First-principles data

1. hexagonal zinc telluride (P63mc): G0W0 with spin-orbit coupling computed E_gap 2.34 eV; vs expt.: ZnTe (P63mc): band gap = 2.3 eV (nanostructure, micro-photoluminescence of single nanowires at room temperature)
2. Li2BaSe2 (I4/mmm): HSE computed E_gap 2.59 eV
3. BaSi6N8 (Imm2): HSE computed E_gap 4.52 eV
4. GeSeS (I212121): HSE computed E_gap 2.89 eV
5. TlLaSe2 (R-3m): HSE computed E_gap 2.08 eV
6. Ca2As2O7 (calcium pyroarsenate) (C2): r²SCAN computed E_gap 4.45 eV
7. Ni4CuGa3 (P4/mmm): r²SCAN computed E_gap 0.00 eV
8. Zn3Al2Se6 (R3): HSE computed E_gap 2.84 eV
9. YIn(PO4)2 (I-4m2): HSE computed E_gap 5.29 eV
10. rutile tin dioxide (P42/mnm): HSE computed E_gap 2.93 eV; vs expt.: band gap = 3.7 eV (rutile, 0 K)
11. cristobalite-type BAsO4 (I-4): HSE computed E_gap 6.86 eV
12. MgMoN2 (P63/mmc): evGW0 computed E_gap 1.34 eV